First-principles data

Calculations on monoclinic Cs2PdHg2Cl8 (C2/m) with HSE yield a calculated smallest direct gap of 3.586 eV. Calculations on TeO3 (R-3c) (-2.4% uniaxial strain along [0001], other dimensions held) with HSE06+BSE yield a binding energy of the lowest direct exciton of 0.386 eV and a refractive index at 589 nm with excitons of 2.153. Calculations on hexagonal UFeGa (P-62m) with r²SCAN (remark: doubtful) yield a volume of 17.1 Å³ per atom. Experiment gives C6H12N3OP (R3m) at ambient pressure a = 9.28, c = 7.301 Å (diffraction). With HSE06+D3, we obtain for rhombohedral C6H12N3OP (R3m) (at 2 gigapascals) a lattice constant a of 8.926 Å, a lattice constant c of 7.156 Å, a density of 1.747 g/cm³, a mean distance to the nearest neighbour of 1.172 Å, a shortest distance from C to its first shell of neighbours of 1.089 Å and a longest distance from C to its first shell of neighbours of 1.092 Å. With B3PW91, we obtain for tetragonal K2TeBrCl5 (I4mm) (ε_[100] = +1.2%, uniaxial) a calculated band gap of 3.42 eV. With r²SCAN, we obtain for Cu2ZnGeS2Se2 (P1) a formation energy of -0.51 eV per atom. With PET-OMat-S (machine-learned potential), we obtain for tetragonal Sc2MnRuCo4C2 (I4/mmm) an elastic constant C44 of 97.56 GPa, a Poisson's ratio (Hill average) of 0.268, a longitudinal speed of sound in a polycrystal of 6.795 km/s, a transverse speed of sound in a polycrystal of 3.827 km/s and an elastic Debye temperature of 559.6 K. With HSE03, we obtain for CaAu4In2Sn (R-3m) a density of states within about 0.2 eV of the Fermi level of 0.329 states/eV per atom. With LAK, we obtain for hexagonal NbMoSeTe3 (P-6m2) a calculated band gap of 0.00 eV. With SevenNet-0+D3(BJ) (machine-learned potential), we obtain for monoclinic ZnCdSbN3 (Cm) a lowest optical phonon at the zone centre (negative if imaginary) of 54.71 cm⁻¹. Measurements on CrN (orthorhombic antiferromagnetic, Pnma) find an ordered moment of 2.36 μB (for Cr, neutron diffraction). Calculations on CrN (I4/mmm) with LDA yield a density of states within about 0.4 eV of the Fermi level of 0.861 states/eV per atom and a largest spin moment on one atom of 1.697 μB. In experiments on FeSbO4 (rutile, P42/mnm), the density is 6 g/cm³ (powder). Calculations on tetragonal FeSbO4 (I41md) with r²SCAN yield a density of 6.186 g/cm³, a mean distance to the nearest neighbour of 1.941 Å, a lattice constant a of 6.551 Å, a lattice constant c of 6.046 Å and a mean distance from the Sb site to its 6 nearest neighbours of 1.997 Å.